GaAl4N2As3 (I-4m2) (at 12 GPa) was studied in DFT-HSE06, where its volume equals 15.2 Å³ per atom.
Within DFT-r2SCAN, PdPt7Sn (Imm2) is found to have a volume of 15.7 Å³ per atom.
Within DFT-r2SCAN, SiGe3 (P-4m2) is found to have a volume of 22.0 Å³ per atom.
Within TPSSh, ZnSiO3 ilmenite is found to have a volume of 9.0 Å³ per atom. As measured, ZnSiO3 (C2/c) has a volume of 11.05 Å³/atom (diffraction).
Within DFT-PBEsol, USb (P6_3/mmc) (started as wurtzite) is found to have a volume of 36.1 Å³ per atom. In experiments on USb (Fm-3m), the volume is 29.85 Å³/atom (diffraction).
PtPdAgIn (Pmmm) was studied in DFT-PBEsol, where its volume equals 16.2 Å³ per atom.
CsZnCdBO3Cl2 (R3) (at 0.5 GPa) was studied in DFT-HSE06, where its volume equals 24.8 Å³ per atom.
ScAl2BN4 (P2/m) was studied in DFT-r2SCAN, where its volume equals 8.8 Å³ per atom.
Within DFT-PBEsol, SiCoGe (Pnma) (+1% uniaxial strain along [010]) is found to have a volume of 13.9 Å³ per atom.
Cu3SeF8 (C222) was studied in DFT-PBEsol, where its volume equals 14.1 Å³ per atom.
Within DFT-r2SCAN, HfZrAg4 (Immm) is found to have a volume of 18.4 Å³ per atom.
Within MACE-MPA-0 (machine-learned potential), rhodochrosite (MnCO3) (+2% uniaxial strain along [0001]) is found to have a volume of 11.1 Å³ per atom. In the lab, unstrained MnCO3 (R-3c) shows a volume of 10.29 Å³/atom (295 K, diffraction).
Within DFT-PBEsol, Ti4CuNi (P4/mmm) is found to have a volume of 14.5 Å³ per atom.
Within SCAN+rVV10, TiMnPt2 (P4/mmm) (remark: doubtful) is found to have a volume of 14.3 Å³ per atom.
Within SevenNet-0 (machine-learned potential), KCNTe (Pbcm) is found to have a volume of 25.8 Å³ per atom.
In3GaPAs3 (Cm) (+2% biaxial strain in the (001) plane) was studied in BEEF-vdW, where its volume equals 28.4 Å³ per atom.
C8H20Cl4Se2Sn (P21/c) (at 2 GPa) was studied in PET-OMAD-S+D3(BJ) (machine-learned potential), where its volume equals 9.9 Å³ per atom. Experiment gives C8H20Cl4Se2Sn (P21/c) at ambient pressure a volume of 11.92 Å³/atom (120 K, diffraction).
V5RhCd2 (P-4m2) was studied in DFT-r2SCAN, where its volume equals 14.8 Å³ per atom.
Pb2Mg2SSe3 (P4mm) (+3% biaxial strain in the (110) plane) was studied in PET-OMat-S (machine-learned potential), where its volume equals 26.6 Å³ per atom.
Ta2Si (I4/mcm) (-0.8% uniaxial strain along [100]) was studied in DFT-HSE06, where its volume equals 16.0 Å³ per atom.
Within r2SCAN+SOC, Pt2Li (Fd-3m) is found to have a volume of 16.7 Å³ per atom. When it is measured, the volume is 18.29 Å³/atom (diffraction).
Ba4ZrTaRu2O12 (R-3m) (+0.5% biaxial strain in the (0001) plane) was studied in MACE-MPA-0 (machine-learned potential), where its volume equals 14.9 Å³ per atom.
Pb3ZrHf2O9 (Cm) was studied in DFT-r2SCAN, where its volume equals 14.4 Å³ per atom.
Within rVV10, C2P2Te3 (Pnma) is found to have a volume of 29.0 Å³ per atom.
Within DFT-r2SCAN, Ta7V (R-3m) is found to have a volume of 17.5 Å³ per atom.
Within DFT-r2SCAN, Mg2Hg3Te5 (I-4m2) (+0.8% biaxial strain in the (001) plane) is found to have a volume of 35.0 Å³ per atom.
CdZnGe2As4 (I-4) (+0.8% uniaxial strain along [001]) was studied in CHGNet 0.3.0 (machine-learned potential), where its volume equals 25.2 Å³ per atom.
Within DFT-r2SCAN, Zn3P2 (R-3c) is found to have a volume of 17.2 Å³ per atom. When Zn3P2 (P42/nmc) is measured, the volume is 18.59 Å³/atom (diffraction).
TiMoNiAl5 (Pmm2) was studied in PET-OMat-S (machine-learned potential), where its volume equals 14.8 Å³ per atom.
Zr3Pt2NiGe3 (P3m1) (+0.5% biaxial strain in the (11-20) plane) was studied in r2SCAN+SOC, where its volume equals 18.8 Å³ per atom.
HfV (Pm-3m) (spins parallel) was studied in DFT-r2SCAN (remark: doubtful), where its volume equals 18.7 Å³ per atom.
Within DFT-HSE06, Zr3PtNiCuAl3 (P-6) is found to have a volume of 16.7 Å³ per atom.